First-principles data

r2SCAN predicts that strontium titanate (SrTiO$_3$) [Imma, no. 74] has an electron effective mass of 0.62 mₑ. Experimentally, SrTiO3 (Pm-3m) has an electron mass of 1.5 mₑ (a cyclotron mass, at a low temperature, by quantum oscillations, on electron-doped single crystals).
rev-vdW-DF2 gives ordered Mo$_{0.25}$W$_{0.75}$Te$_2$ [Imm2, no. 44] ((010) plane strained biaxially by -1%) (remark: doubtful) an electron effective mass of 0.42 mₑ.